Crystal & Symmetry & Functional & Formation energy [eV/atom] & lab value \\
\hline
Ca2ZrSnO6 & Amm2 & BLYP & -2.8 & - \\
Hf2Ni & I4/mcm & SevenNet-0 (machine-learned potential) & -0.4 & - \\
InSc2AlN4 & I-4m2 & DFT-PBE & -1.0 & - \\
CaCdAsCl & P-6m2 & DFT-PBEsol & -1.1 & - \\
NaLiNi4O6 & P-3m1 & DFT-PBE & -1.0 & - \\
B2 TiAl & - & DFT (LDA) & -0.3 & TiAl (P4/mmm): formation enthalpy = -73 kJ/mol \\
KAlNb2O6 & I-42m & SevenNet-0 (machine-learned potential) & -2.2 & - \\
HfSiC2 & R3m & BLYP & -0.2 & - \\